formula	symmetry	system	experiment	method	cell volume per atom [Å3/atom]
Y3GaSe4S2	P1	+1.2% biaxial strain in the (001) plane	-	DFT-PBEsol	24
tetragonal SiC	P-4m2, no. 115	(001)-plane biaxial strain: +0.5%	unstrained SiC (R3m): volume = 10.35 Å³/atom (diffraction)	DFT-r2SCAN	11
rhombohedral MgMnRu<sub>2</sub>	R-3m, no. 166	(0001)-plane biaxial strain: +1.5%	-	SevenNet-0 (machine-learned potential)	14
rhombohedral V<sub>3</sub>Cr<sub>3</sub>Ge<sub>2</sub>	R32, no. 155	(0001)-plane biaxial strain: -1.6%	-	DFT-PBEsol	12
tetragonal ScAgCr<sub>2</sub>O<sub>8</sub>	I-4m2, no. 119	under 4 GPa pressure	-	DFT-r2SCAN	12
monoclinic C<sub>7</sub>H<sub>8</sub>Se	P2<sub>1</sub>, no. 4	under 2 GPa pressure	-	r2SCAN+D3(BJ)+SOC	9
tetragonal MnCo<sub>2</sub>Al	P4/mmm, no. 123	-	-	DFT-PBEsol	11
beta-Ta<sub>2</sub>N	-	(0001)-plane biaxial strain: -1.5%	-	DFT-r2SCAN	13